Computed values

Eu3SBr4 in Amm2 was studied in r²SCAN+rVV10, where its mean atomic volume equals 30.3 Å³/atom.

AuCdI3 in I4122 was studied in DFT-PBE, where its mean atomic volume equals 140.9 Å³/atom.

RhFeTi2Sb2 in R3m was studied in DFT-r2SCAN, where its mean atomic volume equals 18.4 Å³/atom.

Mo2Fe2Bi2O13 in P312 was studied in DFT-r2SCAN, where its mean atomic volume equals 15.6 Å³/atom.

Within DFT-r2SCAN, AuI in P42/ncm is found to have a mean atomic volume of 34.6 Å³/atom. Experiment gives it a volume of 32.48 Å³/atom (diffraction).

Within r²SCAN+U, FeBa2O3 in Immm is found to have a mean atomic volume of 17.6 Å³/atom.

Within r²SCAN+U+rVV10, iron oxybromide in Pmmn is found to have a mean atomic volume of 18.0 Å³/atom.

Within r²SCAN+rVV10, TaAl2RbTe6 in P1 is found to have a mean atomic volume of 35.9 Å³/atom.